Calculated properties

Compound, Space group, Case, measured, Method, Remark, Bulk modulus K [GPa]
tetragonal B2Te5, "I4/m, no. 87", -, -, DFT-PBE, -, 18
4H-Ag, "P63/mmc, no. 194", started as P63/mmc, Ag (Fm-3m): bulk modulus = 103.6 GPa, SCC-DFTB (tight binding), -, 106
orthorhombic Cr3MoN2, "Imm2, no. 44", -, -, MACE-MPA-0 (machine-learned potential), -, 200
B2 YRh, "Pm-3m, no. 221", -, -, DFT-PBE, -, 109
zinc-blende GaSb, "F-43m, no. 216", -, bulk modulus = 57 GPa (zincblende), PBEsol+D3, -, 56
cubic La3InO, "Pm-3m, no. 221", on the lattice of Pr3InO, -, DFT-PBEsol, -, 112
tetragonal Ba2SrZr3O9, "P4/mmm, no. 123", -, -, SevenNet-l3i5+D3(BJ) (machine-learned potential), -, 154
zinc-blende CdSe, -, -, CdSe (P63mc): bulk modulus = 53 GPa, DFT-PBEsol, -, 52
monoclinic ZrO2, P21/c, -, "bulk modulus = 210 GPa (ZrO2 type, 7-coordinated)", rigid-ion Morse (force field), -, 196
cubic NbW, "Pm-3m, no. 221", -, -, DFT-PBE, -, 240
trigonal PdNiAu2Sn4, "P-3m1, no. 164", -, -, MACE-MPA-0 (machine-learned potential), -, 85
YInN2, R-3m, -, -, PET-OMAD-S+D3(BJ) (machine-learned potential), -, 172
orthorhombic Sn2GeSiO8, "Cmm2, no. 35", -, -, DFT-PBEsol, -, 217
Li8SnO6, P63cm, -, -, DFT-PBEsol, -, 74
rhombohedral Al7P3Sb4, "R3m, no. 160", -, -, PET-MAD-S 1.6+D3(BJ) (machine-learned potential), -, 63
orthorhombic Ti4CN3, "Pmmm, no. 47", -, -, PET-MAD-S 1.6 (machine-learned potential), -, 252
ZnMnTe2, Pmmm, -, -, PET-OMat-S (machine-learned potential), -, 52
hexagonal CsBr, "P63/mmc, no. 194", -, "CsBr (phase not stated): bulk modulus = 15.8 GPa (298 K, adiabatic, from single-crystal elastic constants, ultrasonic)", DFT-r2SCAN, -, 9
TaVW2, P2/m, -, -, PET-OMat-S (machine-learned potential), -, 234
cubic LaO, "Fm-3m, no. 225", on the lattice of CeO, -, MACE-MPA-0 (machine-learned potential), -, 244
cubic LiMgPdSn, "F-43m, no. 216", -, -, MACE-MPA-0 (machine-learned potential), -, 72
Al2AsSb, Pmm2, -, -, SevenNet-0+D3(BJ) (machine-learned potential), -, 62
δ-NbN, -, on the lattice of HfN, "unstrained NbN (Fm-3m): bulk modulus = 292 GPa (single crystal, from measured single-crystal elastic constants)", PET-OMat-S (machine-learned potential), -, 230
tetragonal GeSi9, "I-4, no. 82", -, -, GFN1-xTB (tight binding), -, 82
trigonal AgPtCu, "P3m1, no. 156", -, -, PET-OMat-S (machine-learned potential), -, 151
trigonal Ga6N5P, "P3m1, no. 156", -, -, GFN1-xTB (tight binding), -, 85
cubic SnSi7, "P-43m, no. 215", -, -, DFT-r2SCAN, -, 86
4H-Ge, P63/mmc, started as P63/mmc, "Ge (phase not stated): bulk modulus = 75.4 GPa (273 K, cubic, from single-crystal elastic constants)", DFT (LDA), -, 74
NbMo2CrN4, P2/m, -, -, PET-OMat-S (machine-learned potential), -, 302
CuPt-ordered Ga2PAs, -, -, -, DFT-PBE, -, 70
orthorhombic NbW2ReS8, "Pmm2, no. 25", -, -, GFN1-xTB (tight binding), doubtful: it relaxed to a cell whose proportions differ from the given one's by over 8%, 51
fluorite-type PtSn2, -, -, -, DFT-PBE, -, 92